DFT results

formula  space group  case  method  volume [A^3/atom]  lab value
MgAg  R-3m  -  LDA  17.5  MgAg (Pm-3m): volume 18.16 Å³/atom (diffraction)
LaPt5  P6/mmm  +3% biaxial strain in the (0001) plane  PBE  19.8  unstrained LaPt5 (P6/mmm): volume 18.42 Å³/atom (diffraction)
RuNi2Cu2  C2/m  +1.5% biaxial strain in the (100) plane  CHGNet 0.3.0 (machine-learned potential)  12.0  -
LiCo4Au2Cd  Pmmm  -  PET-OMat-S (machine-learned potential)  14.4  -
zircon-type LuVO4  -  uniaxial strain ε = +4.5% along [001]  PBE  13.3  unstrained LuVO4 (I41/amd): volume 12.80 Å³/atom (298 K, diffraction)
Ta2W2Mo  Fmm2  -  EAM (force field)  16.6  -
FePt2Ni  Cmmm  -1% biaxial strain parallel to (001)  EAM (force field)  12.6  -
W2CuAl5  P4/mmm  +0.8% biaxial strain parallel to (110)  EAM (force field)  16.3  -
rock-salt CsCl  Fm-3m  +1% biaxial strain parallel to (001)  PBEsol  41.8  unstrained CsCl (Fm-3m): volume 43.24 Å³/atom (diffraction)
ZrTaNb2N4  P4/mmm  -  SevenNet-0 (machine-learned potential)  11.5  -
NiFeCo  I4mm  -  PBE  11.2  -
GaAl5As6  Cm  -  PBE  23.7  -